Simulation summary

Calculations on MoCo5Pt6 (Immm) (at 2 GPa) with PBEsol yield a longest distance from Mo to its first shell of neighbours of 2.668 Å and a change in volume of -0.746 %.

With PBEsol+DMFT, we obtain for copper molybdate-III (remark: not the ground state) a calculated band gap of 1.98 eV.

With r2SCAN+rVV10, we obtain for 2H-molybdenum ditelluride (P63/mmc, hexagonal) (biaxially strained by +1.5% in the (11-20) plane) a strain normal to the (11-20) plane of -0.463 %.

With HSE06, we obtain for Pt3FeNi4 (Pmm2) a calculated band gap of 0.00 eV.

With HSE06, we obtain for Cs2SiF6 (Fm-3m) (+2% biaxial strain in the (111) plane, other dimensions held) a calculated smallest direct gap of 8.873 eV, an energy relative to the unstrained cell of 1.751 meV/atom and a mean in-plane stress, positive in tension of 0.652 GPa.

With r2SCAN, we obtain for monoclinic Ni3Pd7 (C2/m, monoclinic) a largest spin moment on one atom of 1.013 μB.

Calculations on Mg4ZrAg5 (P4/mmm) with PBEsol (remark: without LO-TO splitting) yield a top optical phonon of 242 cm-1.

With BEEF-vdW, we obtain for orthorhombic MnNi4Pd3 (Immm, orthorhombic) a net moment of 0.95 μB/atom.

With PBEsol, we obtain for cubic Cr3Sn (Pm-3n, cubic) a lowest optical phonon at the zone centre (negative if imaginary) of 94.86 cm⁻¹.

Calculations on trigonal Fe2Ga2Se5 (P-3m1, trigonal) with rVV10 (remark: not the ground state) yield an energy of formation of -0.25 eV/atom.

Calculations on tetragonal HfInPd2 (P4/mmm, tetragonal) with PET-OMat-S (machine-learned potential) (remark: without LO-TO splitting) yield a top optical phonon of 150 cm-1.

With WC, we obtain for tetragonal Al3FeIr4 (P4/mmm, tetragonal) a calculated band gap of 0.00 eV.

Calculations on monoclinic NbO10Ta2V (Cm, monoclinic) with HSE06 yield a calculated band gap of 2.50 eV.

Calculations on NaLaTl2I6 (R3) with r2SCAN yield a calculated smallest direct gap of 3.360 eV.

With PBEsol, we obtain for Fe4Co2PtNi3 (Amm2) (at 3 GPa) a calculated band gap of 0.00 eV.

With SevenNet-l3i5 (machine-learned potential), we obtain for CrRuP (Pnma) (+2.4% biaxial strain in the (001) plane) an energy relative to the unstrained cell of 8.464 meV/atom and a mean in-plane stress, positive in tension of 4.295 GPa.

With r2SCAN+rVV10, we obtain for triclinic C6H8O4 (P-1, triclinic) a hole mass (harmonic mean over directions) of 3.484 m_e.

With PET-OMat-S+D3(BJ) (machine-learned potential), we obtain for YAuTe2 (P-3m1) a volume of 27.0 Å³/atom.

Calculations on Al8Te3Se (Amm2) with r2SCAN (remark: doubtful: it relaxed to a cell whose proportions differ from the given one's by over 8%) yield a lowest optical phonon at the zone centre (negative if imaginary) of -156.1 cm⁻¹.

Calculations on Ba2AlBiO6 (Fm-3m) with SOGGA yield a calculated band gap of 0.00 eV.

Calculations on Nb (Cccm) with HSE06 yield a calculated band gap of 0.00 eV. As measured, Nb (phase not stated) has a band gap of 0 eV (a metal, no gap).

Calculations on La2Pt2Pd4B (I4/mmm) (+1% biaxial strain in the (001) plane) with PET-MAD-S 1.6 (machine-learned potential) yield a volume of 17.7 Å³/atom.

Calculations on trigonal strontium nickel niobate (P-3m1, trigonal) with r2SCAN-L yield a mean electron mass of 1.07 m_e.

With PET-OMAD-S (machine-learned potential), we obtain for hexagonal AgAu2Ca3Tl3 (P-62m, hexagonal) a lowest optical phonon at the zone centre (negative if imaginary) of 50.82 cm⁻¹.

Calculations on triclinic C8H5FN4 (P-1, triclinic) (under 3 GPa) with r2SCAN+rVV10 yield a volume of 8.6 Å³/atom.

Calculations on CaPb2Te3 (P-3m1) with r2SCAN yield an elastic constant C13 of 31.16 GPa, an elastic constant C33 of 63.87 GPa, an elastic constant C44 of 36.95 GPa, a Poisson's ratio (Hill average) of 0.250, a longitudinal speed of sound in a polycrystal of 3.326 km/s and a transverse speed of sound in a polycrystal of 1.920 km/s.

Calculations on trigonal Hg2SSe2Zn (P3m1, trigonal) with PET-OMat-S (machine-learned potential) yield an energy of formation of -0.13 eV/atom.

Calculations on monoclinic manganese molybdate (C2/c, monoclinic) with HSE06 (remark: not the ground state; doubtful) yield a hole mass (harmonic mean over directions) of 1.676 m_e.

With r2SCAN+rVV10, we obtain for trigonal BrLaNiO6 (P312, trigonal) (remark: not the ground state) an energy of formation of -1.21 eV/atom.

Calculations on hexagonal Cu6InPt (P-6m2, hexagonal) with BEEF-vdW yield a volume of 14.0 Å³/atom.

With PBEsol, we obtain for W3Ir2Ni (P4/mmm) an elastic constant C33 of 497.4 GPa, an elastic constant C44 of 215.7 GPa, a Poisson's ratio (Hill average) of 0.284, a longitudinal speed of sound in a polycrystal of 5.353 km/s, a transverse speed of sound in a polycrystal of 2.940 km/s and an elastic Debye temperature of 403.3 K.

With LDA, we obtain for Heusler Co2MnSi (biaxially strained by -1.2% in the (001) plane) a volume of 10.3 Å³/atom. When unstrained Co2MnSi (Fm-3m) is measured, the volume is 11.09 Å³/atom (diffraction).